AgCu$_{2}$In [#166] (P = 4.5 GPa) was studied in PBEsol, where its density of states within about 0.2 eV of the Fermi level equals 0.264 states/eV per atom.
Within PBEsol, NiAs-type TiSb [#194] (+2% strain applied along the [0001] axis) is found to have a density of states within about 0.2 eV of the Fermi level of 0.946 states/eV per atom, a mean Fermi velocity of 2.525 10⁵ m/s, an energy relative to the unstrained cell of 1.653 meV/atom and a uniaxial stress, positive in tension of 1.328 GPa.
Within PBE, PtCuSn$_{2}$ [#164] is found to have a density of states within about 0.2 eV of the Fermi level of 0.392 states/eV per atom, a mean Fermi velocity of 8.802 10⁵ m/s, a shear modulus (Hill average) of 32.49 GPa, a Young's modulus (Hill average) of 87.47 GPa, an elastic constant C11 of 122.0 GPa and an elastic constant C12 of 83.60 GPa.
Within PBEsol, GdIn3 [Pm-3m] is found to have a density of states within about 0.2 eV of the Fermi level of 0.551 states/eV per atom and a largest spin moment on one atom of 6.973 μB.
IrRh$_{2}$Sn [#139] (+1.2% strain applied along the [001] axis) was studied in PBE, where its density of states within about 0.2 eV of the Fermi level equals 1.259 states/eV per atom, its mean Fermi velocity equals 2.068 10⁵ m/s, its energy relative to the unstrained cell equals 1.396 meV/atom and its uniaxial stress, positive in tension equals 2.477 GPa.
Within PBE, Fe$_{4}$Pd [#139] is found to have a density of states within about 0.2 eV of the Fermi level of 0.961 states/eV per atom, a spin polarisation near the Fermi level of -65.98 % and a largest spin moment on one atom of 2.850 μB.
MnGa2SiO6 [P-6m2] (at 9 GPa) was studied in LDA, where its density of states within about 0.2 eV of the Fermi level equals 0.246 states/eV per atom, its spin polarisation near the Fermi level equals -8.60 % and its largest spin moment on one atom equals 2.967 μB.
An atomically thin sheet of NbSSe was studied in PBEsol, where its density of states within about 0.2 eV of the Fermi level equals 0.889 states/eV per atom and its mean in-plane Young's modulus of the sheet equals 90.23 N/m.
GeSn2C3 [P3m1] (at 2 GPa) was studied in LDA, where its density of states within about 0.2 eV of the Fermi level equals 0.253 states/eV per atom.
Within r2SCAN, Pb$_{2}$Zn$_{2}$SeTe$_{3}$ [#47] (fixed Pb$_{2}$Sn$_{2}$SeTe$_{3}$ cell) is found to have a density of states within about 0.2 eV of the Fermi level of 0.279 states/eV per atom.
Within vdW-DF-cx, Ti3MoSi4 [Pmmm] (-2.25% biaxial strain in the (010) plane, other dimensions held) is found to have a density of states within about 0.2 eV of the Fermi level of 0.581 states/eV per atom.
Cu2Sb-type Fe$_{2}$As was studied in WC, where its density of states within about 0.2 eV of the Fermi level equals 0.930 states/eV per atom, its spin polarisation near the Fermi level equals -71.32 % and its largest spin moment on one atom equals 2.395 μB. As measured, Fe2As (P4/nmm) has an ordered moment of 2.05 μB (for Fe, on the Fe site with the larger moment).